compound	space group	functional	rigidity modulus [GPa]	elastic modulus [GPa]	observed
Mg2GaSbO6	R3	r2SCAN+rVV10	99	252	-
Y6ZrTe7	R-3	r2SCAN+rVV10	25	68	-
CrB2 (chromium diboride)	Pbam	DFT-r2SCAN	136	329	CrB2 (P6/mmm): shear modulus 175 GPa (single crystal, 300 K, rectangular parallelepiped resonance), Young's modulus 540 GPa
Zn2InSbN4	I-4	r2SCAN+rVV10	65	170	-
MgRuB2	Pnma	DFT-r2SCAN	89	231	-
CsSc2O2N	P-3m1	r2SCAN+rVV10	78	195	-
CdBeSeS	Cc	r2SCAN+rVV10	32	83	-
Co5AlTe2	I4/mmm	DFT-r2SCAN	21	52	-